When trigonal In₃NSb₂ (P3m1, #156) is calculated with optB86b-vdW, the electronic density of states near the Fermi level (within about 0.2 eV) is 0.252 states/eV per atom.
We ran rev-vdW-DF2 on SnCdSeTe (Pmn21) (on the lattice of SnGeSeTe) and found that its electronic density of states near the Fermi level (within about 0.2 eV) is 0.091 states/eV per atom.
We ran DFT (PBE) on Heusler TiCo₂Sn (Fm3̄m, #225) (remark: doubtful) and found that its electronic density of states near the Fermi level (within about 0.2 eV) is 0.323 states/eV per atom and its spin polarization near EF is 67.60 %.
We ran DFT (PBEsol) on TiPd2Zn (P4/mmm) (+3% biaxial strain in the (001) plane) and found that its electronic density of states near the Fermi level (within about 0.2 eV) is 0.834 states/eV per atom, its average vF is 3.070 10⁵ m/s, its E_strained − E_unstrained is 19.39 meV per atom and its average of the two in-plane principal stresses (tension taken as positive) is 7.863 GPa.
We ran DFT-LDA on orthorhombic NiCu₇ (Cmmm, #65) and found that its electronic density of states near the Fermi level (within about 0.2 eV) is 0.376 states/eV per atom.
When monoclinic Na₃Bi₂ (C2/c, #15) is calculated with DFT (PBE), the electronic density of states near the Fermi level (within about 0.2 eV) is 0.322 states/eV per atom.
In the lab, FeCo (Pm-3m) shows an ordered moment of 2.8 μB (for Fe, ordered alloy, approximate, neutron diffraction and magnetization). We ran WC on alpha′-FeCo and found that its electronic density of states near the Fermi level (within about 0.2 eV) is 0.802 states/eV per atom, its average vF is 3.335 10⁵ m/s, its spin polarization near EF is -63.51 % and its largest local spin magnetic moment μ_spin is 2.784 Bohr magnetons.
When rhombohedral Sn₄C₃Ge (R3m, #160) is calculated with rVV10, the electronic density of states near the Fermi level (within about 0.2 eV) is 0.235 states/eV per atom.
When orthorhombic HfTiN (Pmn2₁, #31) is calculated with DFT (PBEsol) (remark: doubtful: the average over energy may be far from the value at the Fermi level itself, and can even change the other way), the electronic density of states near the Fermi level (within about 0.2 eV) is 0.466 states/eV per atom.
When Cu2MnGaSe4 (I-4) (-1.6% biaxial strain in the (001) plane) is calculated with DFT (PBE), the electronic density of states near the Fermi level (within about 0.2 eV) is 0.330 states/eV per atom, the spin polarization near EF is 99.45 %, the largest local spin magnetic moment μ_spin is 3.912 Bohr magnetons, the E_strained − E_unstrained is 2.120 meV per atom and the average of the two in-plane principal stresses (tension taken as positive) is -0.956 GPa.
When a sheet of CdFePBr is calculated with DFT (PBEsol) (remark: not the ground state), the electronic density of states near the Fermi level (within about 0.2 eV) is 0.465 states/eV per atom, the spin polarization near EF is -55.81 % and the largest local spin magnetic moment μ_spin is 2.601 Bohr magnetons.
When SnTiO2S (P4/mmm) is calculated with optB88-vdW, the electronic density of states near the Fermi level (within about 0.2 eV) is 0.078 states/eV per atom.
We ran AM05 on cubic Si (Pm3̄m, #221) and found that its electronic density of states near the Fermi level (within about 0.2 eV) is 0.419 states/eV per atom and its average vF is 13.23 10⁵ m/s.
We ran DFT (PBE) on Al3N2P (P3m1) and found that its electronic density of states near the Fermi level (within about 0.2 eV) is 0.108 states/eV per atom.
When monoclinic PtAl₃ (C2/m, #12) is calculated with r2SCAN meta-GGA, the electronic density of states near the Fermi level (within about 0.2 eV) is 0.307 states/eV per atom.
When Ga-I (-2.4% equibiaxial strain in (001)) is calculated with RPBE, the electronic density of states near the Fermi level (within about 0.2 eV) is 0.228 states/eV per atom, the E_strained − E_unstrained is 6.135 meV per atom and the average of the two in-plane principal stresses (tension taken as positive) is -2.108 GPa.
We ran DFT (PBEsol) on a sheet of Nb₂CS₂ (uniaxial ε = +1% along the shortest lattice translation) and found that its electronic density of states near the Fermi level (within about 0.2 eV) is 0.281 states/eV per atom, its E_strained − E_unstrained is 1.076 meV per atom and its 2D uniaxial stress σ (positive in tension) is 2.076 N/m.
We ran PW91 on monoclinic CoNi₃Ge₂Si₂ (Pm, #6) and found that its electronic density of states near the Fermi level (within about 0.2 eV) is 0.298 states/eV per atom.
Experimentally, SrRuO3 (Pnma) has an ordered moment of 1.4 μB (for Ru, neutron powder diffraction). When tetragonal SrRuO₃ (I4/mcm, #140) is calculated with DFT (PBE), the electronic density of states near the Fermi level (within about 0.2 eV) is 0.437 states/eV per atom, the spin polarization near EF is -35.99 % and the largest local spin magnetic moment μ_spin is 1.316 Bohr magnetons.
When rock-salt BP is calculated with DFT (PBE), the electronic density of states near the Fermi level (within about 0.2 eV) is 0.374 states/eV per atom and the average vF is 10.93 10⁵ m/s.
We ran DFT-LDA on hexagonal TiMoS₄ (P6̄m2, #187) (+1.5% [11̄00] uniaxial strain) (remark: doubtful: the average over energy may be far from the value at the Fermi level itself, and can even change the other way) and found that its electronic density of states near the Fermi level (within about 0.2 eV) is 0.236 states/eV per atom.
When cubic NbRu₂Al (Fm3̄m, #225) is calculated with AM05+SOC, the electronic density of states near the Fermi level (within about 0.2 eV) is 0.082 states/eV per atom.
When tetragonal InGeSbTe₄ (I4̄m2, #119) is calculated with DFT (PBE), the electronic density of states near the Fermi level (within about 0.2 eV) is 0.379 states/eV per atom.
When SrHfP2 (R-3m) (at 1.5 GPa) is calculated with r2SCAN meta-GGA, the electronic density of states near the Fermi level (within about 0.2 eV) is 0.112 states/eV per atom.